First-principles data

compound & space group & system & measured & method & remark & result \\
\hline
Mg₃MoO₆ & R3, No. 146 & - & - & r²SCAN & - & volume 10.5 Å³/atom \\
Y₂Co₃Ge₅ & Ibam, No. 72 & - & - & r²SCAN & - & volume 16.1 Å³/atom \\
D8₈ Mn₅Si₃ & - & - & volume 12.44 Å³/atom (diffraction) & r²SCAN & - & volume 12.7 Å³/atom \\
K4Li2Sm3H10 & I4/mmm & - & - & PBE & 4f levels left out & calculated band gap Eg 0.00 eV \\
Li₅CoNi₂Si₄ & P3̄m1, No. 164 & - & - & PBEsol & - & ΔEf -0.45 eV per atom \\
RbGaSb₂ & P4₂/ncm, No. 138 & - & - & r2SCAN+rVV10 & - & D_calc 4.69 g/cc; cohesive energy 2.77 eV per atom \\
Tl₂Sb₂S & R3m, No. 160 & - & - & r2SCAN+rVV10 & - & bulk modulus B0 25 GPa \\
SrTcN₃ & C2/c, No. 15 & - & - & r²SCAN & - & D_calc 4.56 g/cc; cohesive energy 5.02 eV per atom \\
NaLi(BF₄)₂ & P3̄m1, No. 164 & - & - & PBE & - & calculated Eg^dir 7.95 eV \\
Ba₂LuNbO₆ & I4/m, No. 87 & - & - & GW (G0W0@r2SCAN) & - & calculated band gap Eg 4.92 eV \\
lead fluorobromide & Pnma, No. 62 & - & - & HSEsol & - & ΔEf -1.71 eV per atom \\
LiU6Be2 & P6/mmm & - & - & r²SCAN & - & D_calc 16.81 g/cc; cohesive energy 4.61 eV per atom; D(EF) 0.797 per eV per atom \\
MgGaO(PO₄) & C2/m, No. 12 & - & - & r²SCAN & - & D_calc 3.60 g/cc; formation energy with respect to competing phases 36 meV per atom; cohesive energy 5.29 eV per atom \\
BaSrO₂ & P6₃/mmc, No. 194 & - & - & evGW0 from r2SCAN & - & minimum vertical QP gap in eigenvalue-only self-consistent GW with fixed W (evGW0) 5.17 eV \\
Ba₂CoSbO₆ & C2/c, No. 15 & - & - & r2SCAN+U & - & ΔEf -2.25 eV per atom \\
γ-iron orthosilicate & Fd3̄m, No. 227 & - & formation enthalpy -1472 kJ/mol, or -2.179 eV/atom (298.15 K) & r2SCAN+U & - & ΔEf -2.19 eV per atom \\
Na₅LaSe₄ & I222, No. 23 & - & - & r2SCAN+rVV10 & - & D_calc 3.22 g/cc; cohesive energy 3.45 eV per atom \\
Ho3Au4Sb4 & P-43m & - & - & r²SCAN & 4f levels left out & calculated band gap Eg 0.00 eV \\
Rb₂CeCl₆ & Fm3̄m, No. 225 & - & - & PBE & - & ΔEf -2.06 eV per atom \\
Nb₃PS₃ & P6₃/m, No. 176 & - & - & r²SCAN & - & D_calc 4.90 g/cc; formation energy with respect to competing phases 51 meV per atom; cohesive energy 5.73 eV per atom; D(EF) 0.51 per eV per atom \\
Cs₄BeP₂ & C2/m, No. 12 & - & - & r2SCAN+rVV10 & - & magnetic moment per atom 0.00 μB per atom \\
N2S5O3 & P1 & no spin & - & r2SCAN+D4 & - & ΔEf -0.16 eV per atom \\
FePd₁₀Al & P3m1, No. 156 & pair: Fe Pd & - & PET-OMATPES, in a cluster expansion on structures that the potential relaxed and DFT didn't & from a poor fit & fraction of antisite defects at 1000 K (ML potential cluster expansion) 90.9 %; chemical ordering energy from a cluster expansion fitted to a machine-learning potential 4 meV per atom \\
Ta4GeAs3 & Pmm2 & - & - & r²SCAN & - & shear modulus G 97 GPa; elastic modulus 247 GPa \\
CuAu(CN)2 & P6/mmm & - & - & PBEsol & - & volume 15.9 Å³/atom \\
Cs₂RuH₅ & C2/m, No. 12 & - & - & r²SCAN & - & volume 19.0 Å³/atom \\
Ta₃Re₃Si₂B & P6̄2m, No. 189 & - & - & r²SCAN & - & ΔEf -0.61 eV per atom \\
Ba4CoTi3O11 & Cmm2 & - & - & r²SCAN & - & volume 13.5 Å³/atom \\
LiTaMoO₆ & P4̄2₁m, No. 113 & - & - & r²SCAN & - & volume 11.2 Å³/atom \\
dicobalt carbide & P4₂/mnm, No. 136 & - & Co2C (Pnnm): formation enthalpy 16.8 kJ/mol, or 0.058 eV/atom (298 K) & PBE & - & ΔEf 0.13 eV per atom \\
NbTcN & P4/nmm, No. 129 & non-spin-polarized & - & r²SCAN & - & ΔEf -0.87 eV per atom \\
indium selenide bromide & R3m, No. 160 & - & - & r2SCAN+rVV10 & - & magnetic moment per atom 0.00 μB per atom \\